DFT results

LaCoNb2O7Br (P4/mmm), +1.5% biaxial strain in the (001) plane, other dimensions held; TASK; calculated band gap 0.00 eV
BiPbAsSe$_5$ (P$\bar{1}$, no. 2); HSE06; heat of formation -0.25 eV per atom
Cs2MgMnAg2S4 (C222); r2SCAN; atomic volume 27.2 A^3/atom
MnC2N2S2 (C2/m), ferromagnetic alignment; r2SCAN+D3(BJ); atomic volume 17.4 A^3/atom; vs experiment: MnC2N2S2 (C2/m): volume = 18.02 Å³/atom (2 K, diffraction)